{"compound": "OsIrSe4", "space_group": "P2/m, no. 10", "system": "P = 2 GPa", "method": "rVV10", "lattice constant a [Å]": 5.210, "lattice constant b [Å]": 3.669, "lattice constant c [Å]": 6.454, "density [g/cm³]": 9.398, "mean distance to the nearest neighbour [Å]": 2.523, "shortest distance from Os to its first shell of neighbours [Å]": 2.517}
{"compound": "La2ScV", "space_group": "Pmm2, no. 25", "method": "DFT-LDA", "remark": "doubtful", "lattice constant a [Å]": 3.429}
{"compound": "L11 NiCu", "system": "P = 4.5 GPa", "method": "GGA-PBEsol", "lattice constant a [Å]": 2.455, "lattice constant c [Å]": 12.11, "density [g/cm³]": 9.639, "mean distance to the nearest neighbour [Å]": 2.455, "shortest distance from Cu to its first shell of neighbours [Å]": 2.455, "longest distance from Cu to its first shell of neighbours [Å]": 2.466}
{"compound": "Cu2ClI", "space_group": "P3m1, no. 156", "method": "GGA-PBEsol", "lattice constant a [Å]": 3.989, "lattice constant c [Å]": 6.509, "density [g/cm³]": 5.358, "mean distance to the nearest neighbour [Å]": 2.365}
{"compound": "Re3C", "space_group": "Cmcm, no. 63", "system": "P = 6 GPa", "method": "GGA-PBE", "lattice constant a [Å]": 2.789, "lattice constant b [Å]": 9.241, "lattice constant c [Å]": 7.601, "density [g/cm³]": 19.34, "mean distance to the nearest neighbour [Å]": 2.150, "mean distance from the C site to its 6 nearest neighbours [Å]": 2.151}
{"compound": "KAlMo2O8", "space_group": "P-3m1", "system": "at 4.5 GPa", "lab value": "KAlMo2O8 (P-3m1) at ambient pressure: a = 5.545, c = 7.07 Å, density 3.4 g/cm³ (X-ray density)", "method": "GGA-PBEsol", "lattice constant a [Å]": 5.479, "lattice constant c [Å]": 6.583, "density [g/cm³]": 3.745, "mean distance to the nearest neighbour [Å]": 1.836, "shortest distance from Mo to its first shell of neighbours [Å]": 1.731, "longest distance from Mo to its first shell of neighbours [Å]": 1.767}
{"compound": "Mn2V3O8", "space_group": "P63mc, no. 186", "method": "PBE+U", "lattice constant a [Å]": 5.974, "lattice constant c [Å]": 9.825}
{"compound": "NaLiFe2P2", "space_group": "P4mm, no. 99", "system": "(001) in-plane biaxial strain of -0.5%", "method": "GGA-PBEsol", "lattice constant a [Å]": 3.683, "lattice constant c [Å]": 6.484, "density [g/cm³]": 3.843, "mean distance to the nearest neighbour [Å]": 2.387, "shortest distance from Na to its first shell of neighbours [Å]": 2.880, "longest distance from Na to its first shell of neighbours [Å]": 3.683}
{"compound": "Fe2CoGa", "space_group": "Fm-3m, no. 225", "lab value": "a = 5.767 Å (L2_1)", "method": "GGA-PBEsol", "lattice constant a [Å]": 5.661, "density [g/cm³]": 8.798, "mean distance to the nearest neighbour [Å]": 2.451}
{"compound": "hexagonal LaCl3", "space_group": "P63/m", "system": "-2.4% biaxial strain in the (0001) plane", "lab value": "unstrained LaCl3 (P63/m): a = 7.478, c = 4.375 Å; unstrained LaCl3 (hexagonal, P63/m): density 3.842 g/cm³ (293 K)", "method": "GGA-PBE", "lattice constant a [Å]": 7.410, "lattice constant c [Å]": 4.467, "density [g/cm³]": 3.834, "mean distance to the nearest neighbour [Å]": 2.924, "shortest distance from Cl to its first shell of neighbours [Å]": 2.924, "longest distance from Cl to its first shell of neighbours [Å]": 3.435}
{"compound": "TiNb5CN5", "space_group": "P3m1, no. 156", "system": "P = 8 GPa", "method": "r²SCAN", "lattice constant a [Å]": 3.084, "lattice constant c [Å]": 15.14, "density [g/cm³]": 7.915, "mean distance to the nearest neighbour [Å]": 2.158}
{"compound": "PbSn4SeTe4", "space_group": "I4/mmm, no. 139", "system": "(001) in-plane biaxial strain of -1%", "method": "GGA-PBEsol", "lattice constant a [Å]": 4.375, "lattice constant c [Å]": 31.32, "density [g/cm³]": 7.046, "mean distance to the nearest neighbour [Å]": 3.062, "shortest distance from Se to its first shell of neighbours [Å]": 2.981, "longest distance from Se to its first shell of neighbours [Å]": 3.093}